{"formula": "TiGe2N4", "sg": "Imma", "xc": "HSE06", "theoretical electronic band gap [eV]": 1.0}
{"formula": "SnScLi", "sg": "F-43m", "xc": "HSE06", "theoretical electronic band gap [eV]": 0.0}
{"formula": "NiMgCa4Si2", "sg": "I4/mcm", "xc": "r2SCAN", "theoretical electronic band gap [eV]": 0.0}
{"formula": "BiCrO3", "sg": "R3c", "xc": "HSE06", "theoretical electronic band gap [eV]": 3.4, "observed": "BiCrO3 (monoclinic distorted perovskite, C2/c): band gap 1.4 eV (powder, soft X-ray emission and absorption)"}
{"formula": "YAu2InSe5", "sg": "P-1", "xc": "r2SCAN+rVV10", "theoretical electronic band gap [eV]": 0.4}
{"formula": "MoGaYO6", "sg": "Pna21", "xc": "r2SCAN+rVV10", "theoretical electronic band gap [eV]": 2.8}
{"formula": "TiScSr3O6", "sg": "R-3c", "xc": "r2SCANh", "theoretical electronic band gap [eV]": 1.5}
{"formula": "AlRuO4", "sg": "P-421m", "xc": "HSE06", "theoretical electronic band gap [eV]": 1.5}